DFT results

BaSrTi2O6 (Amm2)
functional: DFT-PBE
a: 3.958 Å
lattice constant b: 7.919 Å
c-axis lattice parameter: 8.254 Å
density ρ: 5.349 g cm⁻³
⟨dNN⟩: 2.074 Å
Ti–neighbour distance averaged over the 5 closest atoms: 1.957 Å

monoclinic Ir2B3 (C2/m)
functional: DFT-PBE
a: 10.46 Å
lattice constant b: 3.139 Å
c-axis lattice parameter: 6.191 Å
density ρ: 13.63 g cm⁻³
⟨dNN⟩: 2.011 Å
angle between the a and c axes of the conventional cell: 90.40 °

tetragonal TaMo5 (P4/mmm)
functional: DFT-PBEsol
a: 3.153 Å
c-axis lattice parameter: 9.471 Å
density ρ: 11.65 g cm⁻³
⟨dNN⟩: 2.721 Å
Ta–neighbour distance averaged over the 8 closest atoms: 2.761 Å

orthorhombic Zn5S2Se2Te (Imm2)
functional: DFT-PBEsol
a: 3.976 Å
lattice constant b: 3.977 Å
c-axis lattice parameter: 27.91 Å

rhombohedral CdHgSSe (R3m)
functional: DFT (LDA)
a: 4.183 Å
c-axis lattice parameter: 20.52 Å
density ρ: 6.792 g cm⁻³
⟨dNN⟩: 2.540 Å
minimum interatomic distance: 2.514 Å

orthorhombic ordered InP0.25As0.75 (Amm2), tin dopant on an arsenic site (site 2 of 2), 16.7% Sn-doped
functional: DFT-PBEsol
a: 4.300 Å
lattice constant b: 8.673 Å
c-axis lattice parameter: 12.14 Å
average distance from the dopant site to its 4 nearest neighbors: 2.726 Å
per-atom volume change ΔV/V0: 2.800 %

WTe2, two-dimensional crystal
functional: DFT (LDA)
a: 3.443 Å
lattice constant b: 6.192 Å
⟨dNN⟩: 2.725 Å
distance between the outermost atomic planes: 4.166 Å
Te–neighbour distance averaged over the 3 closest atoms: 2.746 Å

tetragonal YNi2B2C (I4/mmm)
functional: DFT-PBEsol
a: 3.507 Å
c-axis lattice parameter: 10.30 Å
density ρ: 6.290 g cm⁻³
⟨dNN⟩: 1.847 Å
minimum interatomic distance: 1.493 Å
measured: a = 3.529, c = 10.538 Å (300 K)

pyrochlore In2Ge2O7
functional: DFT-PBE
a: 9.872 Å

monoclinic SnGe3Si2N8 (Pm), bismuth dopant on a germanium site (site 3 of 3), 1 of 6 replaced
functional: DFT-PBEsol
a: 7.894 Å
lattice constant b: 3.126 Å
c-axis lattice parameter: 7.898 Å
average distance from the dopant site to its 4 nearest neighbors: 2.161 Å
per-atom volume change ΔV/V0: 2.708 %

orthorhombic ordered PtGe0.5Si0.5 (Pmn21)
functional: DFT (LDA)
a: 3.614 Å
lattice constant b: 5.668 Å
c-axis lattice parameter: 5.937 Å
density ρ: 13.40 g cm⁻³
⟨dNN⟩: 2.440 Å
minimum interatomic distance: 2.403 Å

tetragonal MgO (P42/mnm)
functional: DFT-PBEsol
a: 5.506 Å
c-axis lattice parameter: 3.275 Å

orthorhombic InGa2PSb2 (Imm2)
functional: DFT-PBEsol
a: 4.245 Å
lattice constant b: 4.281 Å
c-axis lattice parameter: 18.10 Å

trigonal Ta2TiC3 (P-3m1)
functional: DFT-PBEsol
a: 3.116 Å
c-axis lattice parameter: 7.600 Å
density ρ: 11.58 g cm⁻³
⟨dNN⟩: 2.194 Å
minimum interatomic distance: 2.182 Å

HfZr3O8 (Amm2), Ti substituting for Zr (site 2 of 2), 1 in 6
functional: DFT-r2SCAN
a: 3.607 Å
lattice constant b: 7.197 Å
c-axis lattice parameter: 10.16 Å
average distance from the dopant site to its 4 nearest neighbors: 1.879 Å
per-atom volume change ΔV/V0: -1.999 %

monoclinic WMoS3Se (Cm)
functional: r2SCAN+D3(BJ)
a: 12.67 Å
lattice constant b: 3.203 Å
c-axis lattice parameter: 5.546 Å
density ρ: 6.781 g cm⁻³
⟨dNN⟩: 2.421 Å
angle between the a and c axes of the conventional cell: 98.21 °

graphite (C) (P63/mmc), substitutional lithium atom (site 1 of 2), 1 of 48 replaced
functional: rVV10
a: 2.475 Å
c-axis lattice parameter: 6.896 Å
average distance from the dopant site to its 3 nearest neighbors: 2.073 Å
per-atom volume change ΔV/V0: 3.241 %

Ba2TiRuO6 (P4/mmm), H substituting for O (next to 1 Ru and 1 Ti), 8.33% H
functional: DFT-PBEsol
a: 3.970 Å
c-axis lattice parameter: 8.012 Å
average distance from the dopant site to its 2 nearest neighbors: 2.094 Å
per-atom volume change ΔV/V0: 1.230 %

tetragonal Zr3GeO8 (I-42m), tantalum dopant on a zirconium site (4-fold site), 1 of 6 replaced
functional: DFT-PBE
a: 5.041 Å
c-axis lattice parameter: 10.57 Å
average distance from the dopant site to its 4 nearest neighbors: 1.975 Å
per-atom volume change ΔV/V0: -0.485 %

HfNI, two-dimensional crystal
functional: DFT-PBE
a: 3.716 Å
distance between the outermost atomic planes: 6.970 Å

GeSi2C2Sn (P3m1)
functional: DFT-PBEsol
a: 3.488 Å
c-axis lattice parameter: 8.743 Å
density ρ: 4.894 g cm⁻³
⟨dNN⟩: 1.992 Å
minimum interatomic distance: 1.861 Å

trigonal MgCdZnTe3 (P3m1)
functional: DFT-r2SCAN
a: 4.501 Å
c-axis lattice parameter: 11.11 Å

zincblende GaAs (F-43m), silicon dopant on a gallium site, 1 of 16 replaced
functional: DFT-PBEsol
a: 5.669 Å
average distance from the dopant site to its 4 nearest neighbors: 2.407 Å
per-atom volume change ΔV/V0: 0.373 %

Zr, thin film exposing the (10-10) face, thickness ≈ 11 Å
functional: DFT-PBEsol
a: 3.178 Å
lattice constant b: 5.116 Å
⟨dNN⟩: 3.108 Å
distance between the outermost atomic planes: 8.973 Å

trigonal Ge3N4 (P31c)
functional: DFT-PBEsol
a: 8.224 Å
c-axis lattice parameter: 5.947 Å
measured: a = 8.202, c = 5.941 Å (α)

SiSn (P-6m2)
functional: DFT-r2SCAN
a: 4.231 Å
c-axis lattice parameter: 6.992 Å
density ρ: 4.498 g cm⁻³
⟨dNN⟩: 2.485 Å
Sn–neighbour distance averaged over the 4 closest atoms: 2.660 Å

trigonal TaMoS2Se2 (P3m1), niobium dopant on a tantalum site, 1 of 4 replaced
functional: PBE+D3(BJ)
a: 3.289 Å
c-axis lattice parameter: 12.35 Å
average distance from the dopant site to its 6 nearest neighbors: 2.518 Å
per-atom volume change ΔV/V0: -0.120 %

trigonal RuIr3Ni2Si3 (P3m1)
functional: DFT-r2SCAN
a: 3.853 Å
c-axis lattice parameter: 9.963 Å

tetragonal TiAl2 (I41/amd), zinc dopant on an aluminum site (next to 6 Al and 6 Ti), 1 of 16 replaced
functional: DFT (LDA)
a: 3.899 Å
c-axis lattice parameter: 23.84 Å
average distance from the dopant site to its 12 nearest neighbors: 2.767 Å
per-atom volume change ΔV/V0: -0.509 %

CuAu-I-type GaSb0.5As0.5
functional: DFT-PBE
a: 4.233 Å
c-axis lattice parameter: 5.983 Å

hexagonal In2Bi (P63/mmc)
functional: DFT-PBE
remark: doubtful: the k-mesh, or the interpolation on it, may be too coarse
a: 5.516 Å
c-axis lattice parameter: 6.786 Å
density ρ: 8.146 g cm⁻³
⟨dNN⟩: 3.254 Å
minimum interatomic distance: 3.185 Å
measured: a = 5.473, c = 6.533 Å (hexagonal, single crystal, 150 K, single-crystal X-ray diffraction)

orthorhombic Nb2WCN2 (Amm2), tantalum dopant on a niobium site (next to 2 C and 4 N), 1 of 10 replaced
functional: DFT-PBEsol
a: 2.849 Å
lattice constant b: 2.935 Å
c-axis lattice parameter: 15.21 Å
average distance from the dopant site to its 6 nearest neighbors: 2.215 Å
per-atom volume change ΔV/V0: -0.010 %